Crystal; Space group; Method; Result; experiment
TaVO5 (tantalum vanadium oxide); P21/m; AM05; reciprocal of the direction-averaged inverse hole effective mass 2.497 mₑ; -
KTaO3; Pm-3m; PBE0; calculated lowest direct bandgap 4.821 eV; smallest direct gap 4.15 eV (295 K, spectroscopic ellipsometry)
WMoN2; P-6m2; GGA-PBEsol; "lattice parameter a 2.832 Å; unit-cell parameter c 11.39 Å; mass density 12.92 g/cc; ⟨dNN⟩ 2.160 Å"; -
Hf3Si3N8; P-6; MACE-MPA-0+D3(BJ) (machine-learned potential); cell volume per atom 13.1 Å3/atom; -